Calculated properties

Crystal & Symmetry & System & Functional & Result & measured \\
\hline
HeCoF3 & I4/mcm & double counting: following, kelvin: 600 & PBEsol+DMFT at 600 K, paramagnetic & energy gap from paramagnetic DMFT 4.4 eV; maximum single-axis long-lived local moment of the paramagnetic phase from DMFT 3.8 μB; largest DMFT instantaneous local moment m_inst along the spin quantisation axis 3.82 μB & - \\
Hf2TaO6Br & Cmcm & - & HSE & calculated smallest direct gap 2.67 eV & - \\
Co3RuS8 & R-3 & - & PBEsol+DMFT at 600 K with a fixed double counting & magnetic-ion PDOS normalized to the total DOS at the poorer DMFT gap edge (0 when the gap is absent or determined by a wide band) 0.0 %; average long-lived magnetic moment of the Co atoms from DMFT 0.9 μB & - \\
PbCu(OH)4·H2O & P1 & - & r²SCAN & total magnetic moment per atom 0.0 μB per atom & - \\
KAuTe & Cmcm & - & HSEsol & calculated energy band gap 2.5 eV & - \\
Cs2Se & Fdd2 & - & HSE & calculated energy band gap 2.8 eV & - \\
Ce2Re3Si5 & P4/mnc & - & GGA-PBEsol & log₁₀(T_K/K) 3.6; Ce 4f⁰ weight in the Kondo model 36 %; average mixing strength of the 4f states from the Fermi energy down to 3 eV below it 155 meV & - \\
BaP2N4 & P-31m & - & GGA-PBE & total magnetic moment per atom 0.0 μB per atom & - \\
Sn2P2O7 (tin(II) diphosphate) & Fdd2 & - & r²SCAN & atomic volume 18 Å3/atom & Sn2P2O7 (P-1): volume = 15.19 Å³/atom (293 K, diffraction) \\
YFe2B2 & I4/mmm & - & GGA-PBE & modulus of elasticity in shear 84.7 GPa; E 207 GPa & - \\
chalcopyrite CdSiAs2 & I-42d & - & r2SCAN+rVV10 & incompressibility 71 GPa & - \\
KCrF3 & I4/mcm & - & a test of r2SCAN+U's magnetic order (no splitting calculated) & HSE06-calculated average altermagnetic (AM) splitting of opposite-spin bands 0.000 eV & - \\
Ti2OsPd & P4/mmm & - & GGA-PBE & mass density 10.56 g/cm³; cohesive energy of the solid 6.25 eV atom⁻¹; DOS at E_F 1.10 per eV per atom & - \\
K2Pt2Bi & Immm & - & r²SCAN & formation enthalpy -0.3 eV atom⁻¹ & - \\
NaCaSb & Pnma & - & GGA-PBE & total magnetic moment per atom 0.0 μB per atom & - \\
delafossite silver gallate & R-3m & - & r²SCAN & mass density 7.27 g/cm³; energy relative to the most stable decomposition products -63 meV per atom; cohesive energy of the solid 4.27 eV atom⁻¹ & - \\
KTlH4 & I4_1/a & start: HSE06 & derived from G0W0@HSE06 & E_g(G0W0) − E_g(HSE06) 1.57 eV & - \\
GeF2 & P41212 & - & GGA-PBE & atomic volume 19 Å3/atom & GeF2 (P212121): volume = 16.73 Å³/atom (diffraction) \\
Cu4TiSe4 & P-43m & - & HSE06+D3 & atomic volume 19 Å3/atom & - \\
CsCrOF2 & Cmcm & - & r2SCAN+rVV10 & total magnetic moment per atom 0.0 μB per atom & - \\
NaOsB2O6 & P2_1 & - & r²SCAN & formation enthalpy -2.0 eV atom⁻¹ & - \\
RbPt2S3 & P-3m1 & - & r²SCAN & mass density 6.41 g/cm³; cohesive energy of the solid 4.31 eV atom⁻¹ & - \\
KAsSe2 & Cc & - & rev-vdW-DF2 & mass density 3.33 g/cm³; energy relative to the most stable decomposition products 38 meV per atom & - \\
L10 NiCu & P4/mmm & - & r²SCAN & incompressibility 194 GPa & - \\
V3ReB4 & Pmm2 & - & GGA-PBE & total magnetic moment per atom 0.0 μB per atom & - \\
LuCu3S3 & R-3 & - & HSE & calculated smallest direct gap 2.50 eV & LuCu3S3 (trigonal, P-3): band gap = 1.5 eV (thermal gap from conductivity) \\
Mg2MnCrO6 & P1 & - & r2SCAN+U & calculated smallest direct gap 0.87 eV & - \\
MgNi11 & C2/m & - & r²SCAN & formation enthalpy 0.0 eV atom⁻¹ & - \\
Mn2O3 & R-3 & - & HSE & calculated energy band gap 2.5 eV & Mn2O3 (ζ, perovskite, P-1): band gap = 0.45 eV (direct) \\
Ni6CuB3 & P6_3mc & - & GGA-PBE & mass density 7.96 g/cm³; energy relative to the most stable decomposition products 54 meV per atom; cohesive energy of the solid 5.29 eV atom⁻¹; DOS at E_F 0.51 per eV per atom & - \\
Cs3Y2Br9 & P-3m1 & - & HSE & calculated smallest direct gap 4.92 eV & - \\
LiTiMnH6 & F-43m & - & GGA-PBEsol & mass density 3.51 g/cm³ & - \\